First-principles data

crystal; space group; system; method; remark; magnetic moment [μB per atom]; experimental value
Ti3Ru; #225; -; r2SCAN+SOC; -; 0.7; -
MnGa2S4; I-4; +3% biaxial strain in the (001) plane, other dimensions held; rVV10+U; -; 0.7; -
EuY2O4I; #123; on the lattice of EuSb2O4I; HSE06; -; 0.8; -
Sm2ZnAl; #65; -; PBEsol; -; 3.0; -
FeCo2PdN; P4/mmm; +3.38% shear strain between [110] and [001]; HSE12s; -; 1.4; -
CaFe2Si2; #139; +2% uniaxial strain along [100], other dimensions held; TPSS; -; 0.6; -
WPt2Ni; #123; -; PBEsol; -; 0.2; -
LaGd2Al3Te6; P1; -; TPSSh; -; 1.2; -
Rb2MnGeS4; #121; -; r²SCAN; -; 0.0; -
Mg2YFe2; #139; -; MS0; -; 0.8; -
Ru2CoPtNi2Al6; #107; -; optB88-vdW; -; 0.0; -
Os2AlInO8; #2; -; r²SCAN; -; 0.2; -
L12 TiCo3; Pm-3m; -1.2% biaxial strain in the (110) plane; r²SCAN; doubtful; 0.7; -
V3SnO8; #71; -; HSEsol; -; 0.2; -
CoFeO3; #161; on the lattice of TiFeO3; MS1; -; 0.2; -
FeBiO4; #65; -; PBEsol; -; 0.5; -
Ce3AlN; #221; -; HSE06; -; 0.6; -
CrNi5; Cmmm; -; r2SCAN+rVV10; -; 0.8; -
RuCuBi2O6; #146; at 6 GPa; PBEsol; not the ground state; 0.2; -
NiC2N2SeS; #8; +3% uniaxial strain along [010], other dimensions held; r²SCAN; -; 0.3; -
CaFe2Al3; #123; -; HSE06; -; 0.9; -
MnGaGe; P4/nmm; -2.4% uniaxial strain along [100]; HSE06; -; 1.2; unstrained MnGaGe (Cu2Sb type, P4/nmm): saturation moment per atom = 0.553 μB
MgPrZn; #189; -; r2SCAN+SOC; -; 0.9; -
CrGa2S4; #164; +0.75% biaxial strain in the (0001) plane; r2SCAN+rVV10; -; 0.6; -
Ir2CoNi; #12; +1.5% uniaxial strain along [100], other dimensions held; r²SCAN; -; 1.0; -
Na3MnH6; #148; -3.6% biaxial strain in the (11-20) plane, other dimensions held; TASK; -; 0.4; -
MnCoZn4; #123; -; PBEsol; -; 0.4; -
CaMgVI6; P312; -; rev-vdW-DF2; -; 0.3; -
MnHfCl6; #148; -; WC; -; 0.6; -
GeCrTe3; #148; -; HSE06; -; 0.6; net moment = 0.6 μB/atom (roughly, at 2 K, by SQUID magnetometry, on a single crystal)
KMoCl6; R-3; -; r²SCAN; -; 0.1; -
La6IrO12; R-3; +1.6% uniaxial strain along [0001]; r²SCAN; -; 0.2; -